Simulation summary

crystal & space group & theory & remark & result & lab value \\
\hline
Bi2O2(BO3) & Cmc21 & r2SCAN & - & heat of formation -1.6 eV atom⁻¹ & - \\
Li2InGaO4 & Pc & HSE06 & - & calculated E_gap 4.0 eV & - \\
Sm3TaO7 & Ama2 & r²SCAN, for one domain at 0 K & - & absolute value of the piezoelectric charge constant d_33 along the c axis 38.6 pC/N & - \\
PbI2 & P21/m & r²SCAN+rVV10 & - & mean atomic volume 40 Å^3/atom & PbI2 (R-3m): volume = 41.84 Å³/atom (diffraction) \\
CuZrS2 & P3m1 & r²SCAN, for the best-conducting or the mean polarisation & above a zero of ε1 at 1.26 eV that is too damped to count & energy ħω_pl of the lowest plasma resonance (highest-conductivity or mean polarisation) 19.66 eV & - \\
α-NaFeO2-type KBiSe2 & - & HSE06 & - & calculated E_gap 1.7 eV & band gap = 1.09 eV (powder, diffuse reflectance) \\
VSi2 & Fddd & r2SCAN & - & maximum zone-center phonon frequency without the nonanalytic correction 481 cm^-1; minimum optical vibrational frequency 208 cm^-1; root-mean-square vibrational frequency 314 cm^-1 & - \\
Ta3Si2 & P4/mbm & r2SCAN & - & ρ_calc 12.74 g cm⁻³; E_hull (compound itself excluded from the hull) 44 meV atom⁻¹; cohesive energy E_c 7.25 eV atom⁻¹; density of states at the Fermi energy 0.57 per eV per atom & - \\